{"compound": "Li-Pt-Ga compound Li2PtGa", "space_group": "F-43m, No. 216", "method": "linear response in PBEsol", "dimensionless e-ph coupling constant": 0.41}
{"compound": "K-Cd compound KCd2", "space_group": "Imma, No. 74", "method": "linear response in PBEsol", "dimensionless e-ph coupling constant": 0.45}
{"compound": "lithium palladium telluride (LiPdTe)", "space_group": "F-43m, No. 216", "method": "linear response in r²SCAN", "dimensionless e-ph coupling constant": 0.57}
{"compound": "rocksalt ScS", "space_group": "Fm-3m, No. 225", "method": "linear response in PBEsol", "dimensionless e-ph coupling constant": 0.73, "experiment": "electron–phonon coupling constant = 0.61 (rocksalt, ceramic, by McMillan's formula, specific heat with McMillan formula)"}
{"compound": "Heusler Cu2ZrAl", "space_group": "Fm-3m, No. 225", "method": "linear response in PBEsol", "dimensionless e-ph coupling constant": 0.38}
{"compound": "lithium nitride (LiN)", "space_group": "I-4m2, No. 119", "method": "linear response in PBEsol", "dimensionless e-ph coupling constant": 0.28}
{"compound": "OsHg3", "space_group": "Pm-3m", "method": "linear response in PBEsol", "dimensionless e-ph coupling constant": 0.16}
{"compound": "Ba-Hg compound BaHg", "space_group": "Pm-3m, No. 221", "method": "linear response in r²SCAN", "dimensionless e-ph coupling constant": 0.48}